Computed values

rock-salt ZnO (Fm-3m), -1.5% uniaxial strain along [111], other dimensions held by DFT (PBEsol) → minimum optical phonon frequency ω_min at the Γ point (imaginary modes negative) 248.9 1/cm, mean high-frequency relative permittivity 5.353, n_avg (long-wavelength limit, mean over directions) 2.314, optical birefringence (extraordinary minus ordinary) -0.009; vs observed: unstrained ZnO (P63mc): refractive index 2 (visible); unstrained ZnO (hexagonal, P63mc): size of the birefringence 0.016 (at 589 nm); unstrained ZnO (wurtzite, P63mc): electronic permittivity 3.75
Al4P4SZn (#160), with the lattice vectors of ZnGa4P4S by DFT (r2SCAN) → minimum optical phonon frequency ω_min at the Γ point (imaginary modes negative) 63.79 1/cm
B2GeO3S3Zr (#1) by r2SCAN+rVV10 → formation enthalpy -1.72 eV/atom
A15 InNb3, (110) biaxial strain, ε = -0.5% by DFT (r2SCAN) → average volume per atom 18.7 Å³/atom; vs observed: unstrained InNb3 (Pm-3n): volume 18.64 Å³/atom (diffraction)
Cd2O3Sr (#65) by hybrid DFT (HSE06) → formation enthalpy -1.41 eV/atom
C3NNb2Ti2 (#65) by PET-MAD-S 1.6 (machine-learned potential) → formation enthalpy -1.07 eV/atom
ordered Pt3Si0.5Ge0.5 (#121) by hybrid DFT (HSE06) → average volume per atom 14.9 Å³/atom
magnesium titanate (#12) by PET-MAD-S 1.6 (machine-learned potential) → shear modulus (VRH average) 59.92 GPa, modulus of elasticity (Hill average) 153.3 GPa, Poisson's ratio from the Hill-averaged bulk and shear moduli 0.279, longitudinal wave velocity of the polycrystalline aggregate 7.529 km/s, speed of sound (shear waves, polycrystal) 4.165 km/s, Debye temperature from elastic constants 611.1 K; vs observed: MgTiO3 (R-3): Debye temperature 687 K (from elastic constants, from the density and sound velocities measured by Liebermann); MgTiO3 (ilmenite structure, R-3): longitudinal speed of sound 8.38 km/s (polycrystal), transverse speed of sound 4.49 km/s (polycrystal)
kotulskite (palladium monotelluride) (#194), +2.4% [1-100] uniaxial strain by hybrid DFT (HSE06) → minimum optical phonon frequency ω_min at the Γ point (imaginary modes negative) 66.66 1/cm
In2MgPd3 (#164) by hybrid DFT (HSE06) → electronic density of states near the Fermi level (within about 0.4 eV) 0.286 states/eV per atom
bismuth selenochloride (#186) by r2SCAN+D4 → average volume per atom 30.0 Å³/atom
Al3Rh2Ta (#123) by mBEEF → average volume per atom 14.0 Å³/atom
B2PN (R3m) by DFT (PBEsol) → stiffness matrix element C44 177.4 GPa, Poisson's ratio from the Hill-averaged bulk and shear moduli 0.175, estimated Vickers hardness (empirical correlation) 27.89 GPa, longitudinal wave velocity of the polycrystalline aggregate 12.15 km/s, speed of sound (shear waves, polycrystal) 7.627 km/s, Debye temperature from elastic constants 1215 K
AsAuS2 (#6) by BEEF-vdW → minimum optical phonon frequency ω_min at the Γ point (imaginary modes negative) 69.40 1/cm
Be2CdS3SeTe2Zn3 (#1) by DFT (r2SCAN) → formation enthalpy -0.76 eV/atom
O4Ra3Se2Sr3 (#2) by DFT (PBEsol) → shear modulus (VRH average) 16.83 GPa, modulus of elasticity (Hill average) 42.54 GPa, Poisson's ratio from the Hill-averaged bulk and shear moduli 0.264, longitudinal wave velocity of the polycrystalline aggregate 2.939 km/s, speed of sound (shear waves, polycrystal) 1.666 km/s